Calculated properties

- TaCo6Ge6 (space group P6/mmm): SevenNet-0 (machine-learned potential) G_VRH 41.66 GPa, VRH-averaged elastic modulus E 116.1 GPa, elastic stiffness c11 224.4 GPa, elastic stiffness c12 133.3 GPa, elastic stiffness c13 145.5 GPa, elastic stiffness c33 396.2 GPa
- ordered Sn0.5Si0.5O2 (space group F-43m): MACE-MPA-0 (machine-learned potential) G_VRH 25.42 GPa, VRH-averaged elastic modulus E 70.35 GPa, elastic stiffness c11 117.0 GPa, elastic stiffness c12 92.67 GPa, elastic stiffness c44 41.38 GPa, νH 0.384
- TaMoN (space group I-4m2): PET-OMAD-S (machine-learned potential) G_VRH 141.5 GPa, VRH-averaged elastic modulus E 362.4 GPa, elastic stiffness c11 533.5 GPa, elastic stiffness c12 103.5 GPa, elastic stiffness c13 196.5 GPa, elastic stiffness c33 418.1 GPa
- In3PAsSb (space group P3m1): PBEsol (remark: doubtful) G_VRH 21.31 GPa, VRH-averaged elastic modulus E 56.33 GPa, elastic stiffness c11 82.31 GPa, elastic stiffness c12 43.15 GPa, elastic stiffness c13 30.69 GPa, elastic stiffness c33 100.1 GPa
- AlBNAs (space group P-6m2): PBE+D3(BJ) G_VRH 46.06 GPa, VRH-averaged elastic modulus E 116.1 GPa, elastic stiffness c11 400.7 GPa, elastic stiffness c12 144.6 GPa, elastic stiffness c13 5.15 GPa
- CsRbAu2 (space group Fm-3m): PBE G_VRH 6.09 GPa, VRH-averaged elastic modulus E 15.42 GPa, elastic stiffness c11 20.06 GPa, elastic stiffness c12 6.51 GPa, elastic stiffness c44 5.67 GPa
- NaCl-type stannous selenide: LDA G_VRH 30.90 GPa, VRH-averaged elastic modulus E 79.00 GPa, elastic stiffness c11 154.3 GPa, elastic stiffness c12 11.97 GPa, elastic stiffness c44 16.29 GPa, νH 0.278 [observed: SnSe (α, Pnma): shear modulus = 16 GPa, Young's modulus = 39 GPa, Poisson's ratio = 0.22]
- WNb3 (space group P2/m): PET-OMat-S (machine-learned potential) G_VRH 24.04 GPa, VRH-averaged elastic modulus E 69.29 GPa, νH 0.441, longitudinal sound velocity vl (polycrystalline) 4.584 km s⁻¹, transverse elastic wave velocity in the polycrystal 1.486 km s⁻¹, θD from the mean sound velocity 193.5 K
- YGaAlN3 (space group Cm): PET-OMat-S (machine-learned potential) G_VRH 72.77 GPa, VRH-averaged elastic modulus E 188.7 GPa
- Hf3MoN2 (space group Cc): PET-OMat-S (machine-learned potential) G_VRH 103.9 GPa, VRH-averaged elastic modulus E 266.1 GPa
- CaF2-type nickel disilicide: PET-MAD-S 1.6 (machine-learned potential) G_VRH 85.74 GPa, VRH-averaged elastic modulus E 219.6 GPa, elastic stiffness c11 262.4 GPa, elastic stiffness c12 119.2 GPa, elastic stiffness c44 96.71 GPa
- rock-salt stannous telluride: AM05 G_VRH 30.80 GPa, VRH-averaged elastic modulus E 75.51 GPa, elastic stiffness c11 134.2 GPa, elastic stiffness c12 1.74 GPa, elastic stiffness c44 17.40 GPa, νH 0.226 [observed: shear modulus = 20.8 GPa (isotropic average of measured elastic constants), Young's modulus = 51.2 GPa (ultrasonic pulse echo), C11 = 109.3 GPa (298 K), C12 = 7.5 GPa (298 K), C44 = 11.72 GPa (298 K), Poisson's ratio = 0.3 (ultrasonic pulse echo)]